Calculated properties

crystal & space group & case & theory & remark & result & observed \\
\hline
In2GaAlO6 & P-6m2 & - & DFT-PBEsol & - & second-order elastic constant C33 298.2 GPa; second-order elastic constant C44 101.9 GPa; Poisson's ratio from the Hill-averaged bulk and shear moduli 0.310; aggregate compressional wave velocity VP 6.971 km/s; S-wave velocity of the polycrystalline material 3.656 km/s; Debye temperature from elastic constants 543.2 K & - \\
cubic Tl4Pt & No. 229 & pressure: 1 GPa & PET-OMAD-S (machine-learned potential) & - & volume 27.4 A^3/atom & - \\
rhombohedral B2NP & No. 160 & uniaxially strained by +0.8% along [0001] & DFT-PBE & - & calculated minimum direct band gap 1.326 eV & - \\
zinc-blende boron phosphide & No. 216 & - & MS2 & - & calculated energy gap 1.69 eV & band gap = 2.0 eV (zinc blende) \\
anatase titanium dioxide & No. 141 & - & DFT-r2SCAN & doubtful: it includes the strain energy of another functional's geometry & total-energy difference E − E_Pnma -69.52 meV/atom & - \\
rhombohedral AgLi4Cl5 & No. 166 & - & DFT-PBE & - & ΔEf -1.55 eV/atom & - \\
rhombohedral Al2PBi & No. 166 & fixed Al2PSb cell & SevenNet-l3i5 (machine-learned potential) & - & minimum optical phonon frequency ω_min at the Γ point (imaginary modes negative) 75.23 1/cm & - \\
rhombohedral Hg5Se2Te3 & No. 160 & +3% equibiaxial strain in (001), other strain components zero & DFT-PBE & without LO-TO splitting & ω_max(Γ) 141 1/cm & - \\
trigonal InAl5Sb6 & No. 157 & +2% equibiaxial strain in (0001), other strain components zero & DFT (LDA) & without LO-TO splitting & ω_max(Γ) 307 1/cm & - \\
orthorhombic Sn2GeSiO8 & No. 35 & - & HSE03 & - & calculated energy gap 3.06 eV & - \\
orthorhombic VNbHf2Si4 & No. 47 & fixed Ti2NbVSi4 cell & rSCAN & - & near-Fermi-level density of states (DOS, window half-width ≈ 0.2 eV) 0.471 states/eV per atom & - \\
tetragonal VZrO4 & No. 115 & - & vdW-DF-cx & - & magnetization M 0.17 Bohr magnetons per atom & - \\
In2Ga2SSe3 & P3m1 & +2% biaxial strain in the (0001) plane & PBE+D3(BJ) & - & calculated minimum direct band gap 0.279 eV & - \\
zinc-blende SiGe & - & - & DFT (LDA) & - & volume 20.6 A^3/atom & - \\
orthorhombic Sn3Ni3Ti2Hf & No. 44 & uniaxially strained by +0.8% along [001] & SevenNet-0+D3(BJ) (machine-learned potential) & - & volume 17.6 A^3/atom & - \\
orthorhombic aluminum tantalate & No. 36 & uniaxially strained by -1.5% along [001] & DFT-PBE & - & volume 12.1 A^3/atom & unstrained AlTaO4 (C2/m): volume = 11.73 Å³/atom (diffraction) \\